| Compound | Space group | System | Functional | Remark | Result | measured |
|---|---|---|---|---|---|---|
| NiFe | R-3m | +2% uniaxial deformation along [11-20], cell otherwise fixed | MACE-MPA-0 (machine-learned potential) | - | ΔE vs. the undeformed cell 3.621 meV/atom; uniaxial normal stress (compression negative) 4.930 GPa | - |
| orthorhombic YAlO3 | - | - | PBE | - | static relative permittivity 18.2 | static permittivity 16 (298 K) |
| Rb2PdCl4 | P4/mmm | (001) in-plane biaxial strain of +2.4% | PBE | - | out-of-plane strain normal to (001) -1.560 % | - |
| K2Hg2AsSb | P-6m2 | - | PBEsol | without LO-TO splitting | top zone-centre optical mode 167 1/cm | - |
| orthorhombic BaI2 | Pnma | (001) in-plane biaxial strain of +4.5% | PBE | without LO-TO splitting | top zone-centre optical mode 98 1/cm | - |
| Pb3HfNb2O9 | Cmmm | (001) in-plane biaxial strain of -3% | PBEsol | - | V/N 12.9 Å³ per atom | - |
| δ-Pd2Al3 | - | (11-20) in-plane biaxial strain of -3% | PET-OMat-S (machine-learned potential) | - | V/N 15.7 Å³ per atom | - |
| MgAuBi | P4/nmm | - | PBEsol | - | mass per unit volume 10.15 g cm⁻³; nearest-neighbor distance averaged over all atoms 2.850 Å; cell parameter a 4.707 Å; lattice parameter c 6.354 Å; Au-site bond length averaged over the 12 nearest neighbours 3.039 Å | - |
| 2H-CuAlO2 | - | - | PW91 | - | V/N 10.3 Å³ per atom | volume 9.99 Å³/atom (diffraction) |
| Cd5S2Se2Te | I-4m2 | - | PBE | - | V/N 29.4 Å³ per atom | - |
| ordered Mg0.2Hg0.8S | I-4m2 | in the unit cell of CdHg4S5 | r2SCAN | - | calculated E_gap 0.34 eV | - |
| rocksalt TiC | - | - | PBEsol | without LO-TO splitting | top zone-centre optical mode 542 1/cm | - |
| InAl2P2As | P3m1 | - | LAK | - | elastic modulus C13 37.24 GPa; elastic modulus C33 161.3 GPa; elastic modulus C44 40.84 GPa; Poisson's ratio (Voigt–Reuss–Hill average) 0.250; empirically predicted hardness HV 6.891 GPa; polycrystalline P-wave velocity 6.176 km/s | - |
| ordered Na0.5Li2.5Bi | P3m1 | - | PET-OMat-S+D3(BJ) (machine-learned potential) | - | V/N 21.1 Å³ per atom | - |
| Ga6InAs3Sb4 | R3m | - | PBE | - | formation energy per atom -0.18 eV atom⁻¹ | - |
| YPb2TaO6 | P4/mmm | under 12 GPa pressure | PBE | - | cell parameter a 4.120 Å; lattice parameter c 8.228 Å; mass per unit volume 9.276 g cm⁻³; nearest-neighbor distance averaged over all atoms 2.160 Å; distance from tantalum to the closest atom in its first coordination shell 1.919 Å; distance from Ta to its farthest first-shell neighbor 2.060 Å | - |